Computed values

molybdenum trioxide-II (P21/m, No. 11) by rev-vdW-DF2 => density 4.683 g/cm³, mean distance to the nearest neighbour 1.770 Å, lattice constant a 3.902 Å, lattice constant b 3.703 Å, lattice constant c 7.263 Å, β of the conventional cell 103.4 ° [measured: a = 3.954, b = 3.687, c = 7.095 Å (on the paper's own axes); MoO3 (orthorhombic, Pnma): density = 4.69 g/cm³]
AuGa2Pb2 (Aea2, No. 41) by DFT (PBE) => formation energy -0.05 eV/atom
Ag2H (P-3m1) by DFT (PBEsol) => lowest optical phonon at the zone centre (negative if imaginary) 69.85 cm⁻¹
Ca2Cd2HgMgO6 (Cm, No. 8) by DFT (PBEsol) => electron effective mass 0.27 m_e
Al6PAs3Sb2 (Pmm2) by DFT-LDA (remark: doubtful) => hole mass (harmonic mean over directions) 0.262 m_e
AsHg3P (P-6m2, No. 187) by DFT (PBEsol) => density 9.178 g/cm³, mean distance to the nearest neighbour 2.597 Å, lattice constant a 4.283 Å, lattice constant c 8.061 Å, mean distance from the Hg site to its first shell of neighbours 2.734 Å
vanadium pentoxide (Cmcm, No. 63) by HSE06 hybrid DFT => theoretical band gap 3.54 eV [measured: V2O5 (orthorhombic layered (Pmmn)): optical gap = 2.3 eV (single crystal, 300 K, transmission EELS)]
KTlAl2H8 (Cmmm) by vdW-DF-cx => volume 11.8 Å³/atom
ScAlN2 (R3m), +1.5% biaxial strain in the (10-10) plane, other dimensions held by DFT (PBEsol) => lowest optical phonon at the zone centre (negative if imaginary) 163.1 cm⁻¹, mean electronic relative permittivity 6.032, long-wavelength refractive index (mean over directions) 2.456
PdRuSi4 (P4/mmm, No. 123) by DFT (PBEsol) => density of states within about 0.2 eV of the Fermi level 0.366 states/eV per atom
BaBeSe2 (P3m1, No. 156) by DFT (PBEsol) => density 4.410 g/cm³, mean distance to the nearest neighbour 2.453 Å, lattice constant a 4.126 Å, lattice constant c 7.770 Å, mean distance from the Se site to its first shell of neighbours 2.396 Å
LuAgTe2 (I4/mcm) by DFT (PBEsol) => density 9.502 g/cm³, mean distance to the nearest neighbour 3.116 Å, lattice constant a 7.040 Å, lattice constant c 7.589 Å, mean distance from the Ag site to its 14 nearest neighbours 3.336 Å [measured: LuAgTe2 (trigonal, CuScS2 type, P3m1): density = 8.06 g/cm³ (X-ray)]
B2CoFe (P21/m, No. 11), (100) in-plane biaxial strain of -1% by DFT (PBEsol) => theoretical band gap 0.00 eV
CaHf2O6Sr (Pmm2, No. 25) by r2SCAN+rVV10 => electron effective mass 0.66 m_e
aluminum niobate (P-4m2, No. 115) by DFT (PBEsol) => formation energy -2.77 eV/atom
C7Sn (P3m1, No. 156) by revPBE => density of states within about 0.2 eV of the Fermi level 0.135 states/eV per atom
ordered Ga0.5Al0.5N (P3m1, No. 156) by WC (remark: doubtful: it includes the strain energy of another functional's geometry) => energy relative to the R3m structure -10.40 meV/atom
ordered Sn0.25Si0.25Ge0.5 (I-42d, No. 122), +2% uniaxial deformation along [001] by DFT (PBE) => lowest optical phonon at the zone centre (negative if imaginary) 65.52 cm⁻¹
TiSiC2 (P3m1) by r2SCAN meta-GGA (remark: doubtful: it includes the strain energy of another functional's geometry) => formation energy -0.26 eV/atom
Co6TaTi (P4/mmm, No. 123), +4.5% (100) biaxial strain, out-of-plane dimension fixed by DFT (PBE) => magnetic moment 0.57 μB/atom
zinc-blende gallium arsenide (F-43m, No. 216) by HSE06 hybrid DFT => theoretical band gap 1.45 eV [measured: band gap = 1.43 eV (sphalerite, at Γ)]
Au2CaSi2 (I4/mmm, No. 139) by DFT (PBE) => density 8.444 g/cm³, mean distance to the nearest neighbour 2.621 Å, lattice constant a 4.379 Å, lattice constant c 10.05 Å, mean distance from the Ca site to its 16 nearest neighbours 3.321 Å [measured: a = 4.32, c = 10.02 Å (diffraction)]
Nb3WO8 (Cmmm), at 3 GPa by DFT (PBEsol) => density of states within about 0.4 eV of the Fermi level 0.455 states/eV per atom
As3Tl4 (R-3m, No. 166) by DFT (PBEsol) => density of states within about 0.2 eV of the Fermi level 0.545 states/eV per atom